{"formula": "InGa4AlP6", "sg": "Cm", "case": "+1.5% biaxial strain in the (100) plane, other dimensions held", "xc": "HSE06@PBE", "computed bandgap energy [eV]": 2.07}
{"formula": "MnAl2Te4", "sg": "I-42m", "xc": "PBEsol", "computed bandgap energy [eV]": 0.77}
{"formula": "Li2TiWO6", "sg": "R3", "case": "at 9 GPa", "xc": "PW91", "computed bandgap energy [eV]": 3.54}
{"formula": "Fe3PtNi4", "sg": "P4/mmm", "case": "-0.5% uniaxial strain along [001]", "xc": "PBEsol", "computed bandgap energy [eV]": 0.00}
{"formula": "HfZrTi2O8", "sg": "Pmm2", "xc": "PBEsol", "computed bandgap energy [eV]": 1.57}
{"formula": "Ge2SbInTe5", "sg": "P3m1", "case": "-2.4% biaxial strain in the (0001) plane", "xc": "PBEsol", "computed bandgap energy [eV]": 0.00}
{"formula": "ScNbO4", "sg": "P21", "xc": "PBE", "computed bandgap energy [eV]": 2.73, "measured": "ScNbO4 (P2/c): optical gap = 4.8 eV (from a fit with excitons, not a Tauc plot, at room temperature, by diffuse reflectance, on a powder)"}
{"formula": "ScHfSi", "sg": "P63/mmc", "xc": "r2SCAN+rVV10", "computed bandgap energy [eV]": 0.00}